Simulation summary

compound, symmetry, case, theory, result, experiment
L12 ZrRh3, Pm-3m, -, revPBE, V/N 16 Å³ per atom, volume = 15.06 Å³/atom (diffraction)
Ni3S2 (nickel sulfide), "R32, #155", -, r2SCANh, net spin moment 0.0 μB/atom, -
Cs2ZnSn3Se8 (cesium zinc tin selenide), "P212121, #19", -, vdW-DF2, formation energy -0.7 eV atom⁻¹, -
orthorhombic YFeO3, "Pnma, #62", on the r2SCAN+U structure, PBEsol-1/2, calculated smallest valence-to-conduction band separation at the same k-point 1.67 eV, band gap = 2.6 eV
rock-salt SrO, "Fm-3m, #225", -, PBE0, V/N 17 Å³ per atom, "volume = 17.19 Å³/atom (298 K, diffraction)"
Cu2O(SO4), C2/m, -, SCAN, V/N 12 Å³ per atom, volume = 11.94 Å³/atom (diffraction)
AuSe, C2/m, -, PBE, "cell parameter a 9.692 Å; cell length b 3.734 Å; c-axis lattice parameter 6.423 Å; ∠(a, c) 103.06 deg", "a = 8.355, b = 3.663, c = 6.262 Å (X-ray diffraction, on the paper's own axes)"
Mn2SiO4, "Pnma, #62", -, AM05, cell parameter a 10.504 Å; cell length b 6.219 Å; c-axis lattice parameter 4.886 Å, "a = 10.6, b = 6.258, c = 4.903 Å (diffraction, on the paper's own axes)"
gamma-Ge3N4, "Fd-3m, #227", -, HSE06+D3, formation energy -0.1 eV atom⁻¹, "Ge3N4 (phase not stated): formation enthalpy = -61.9 kJ/mol, or -0.0917 eV/atom (298 K)"
CsCl-type CsI, Pm-3m, -, "PET-MAD, harmonic, on a structure that the potential relaxed and DFT didn't", TO(Γ) frequency 58.7 cm-1, zone-centre TO phonon = 61.5 cm⁻¹ (CsCl type)
C15 CaAl2, "Fd-3m, #227", -, r2SCAN+rVV10, cell parameter a 7.966 Å, "a = 8.04 Å (C15 (Cu2Mg type), diffraction)"
EuGa2Se4 (europium gallium selenide), "Fddd, #70", -, rVV10, formation energy -1.0 eV atom⁻¹, -
tetragonal TlInSe2, -, -, vdW-DF-cx, formation energy -0.5 eV atom⁻¹, -
beta-BeI2, -, -, r2SCAN, cell parameter a 12.711 Å; c-axis lattice parameter 21.226 Å, "a = 12.19, c = 21.325 Å (diffraction)"
NaBO2, "R-3c, #167", -, r2SCAN+D3, formation energy -2.5 eV atom⁻¹, formation enthalpy = -977 kJ/mol (298 K)
hexagonal MgB2, -, -, PBE+D3, elastic stiffness constant C33 276 GPa; elastic stiffness constant C44 80.9 GPa; elastic stiffness constant C66 193 GPa, -
Nb-Ga compound Nb5Ga3, "I4/mcm, #140", -, r2SCAN, formation energy -0.4 eV atom⁻¹, "formation enthalpy = -212 kJ/mol (give or take 0.018, by direct synthesis calorimetry)"
scheelite LiLuF4, -, -, rVV10, V/N 12 Å³ per atom, -
titanite-type CaSi2O5, C2/c, -, LDA, formation energy -3.3 eV atom⁻¹, "CaSi2O5 (P-1): formation enthalpy = -2483 kJ/mol, or -3.217 eV per atom (by high-temperature oxide melt calorimetry)"
Na2In2GeSe6, "Cc, #9", -, PBEsol, V/N 29 Å³ per atom, "volume = 28.33 Å³/atom (293 K, diffraction)"
SbTeI, C2/m, -, r2SCAN+D4, formation energy -0.3 eV atom⁻¹, "formation enthalpy = -55.9 kJ/mol (at 298 K, by electromotive force measurements)"
B4C, "Cm, #8", -, HSE06, low-frequency dielectric constant 8, "B4C (rhombohedral, R-3m): static permittivity = 10"
K2WO4 (potassium tungsten oxide), "C2/m, #12", -, r2SCAN+rVV10, "cell parameter a 12.291 Å; cell length b 6.006 Å; c-axis lattice parameter 7.434 Å; ∠(a, c) 115.11 deg", "a = 12.39, b = 6.105, c = 7.56 Å (crystal structure determination, on the paper's own axes)"
Cr5Ge3 (chromium germanide), "I4/mcm, #140", -, PBEsol, V/N 12 Å³ per atom, -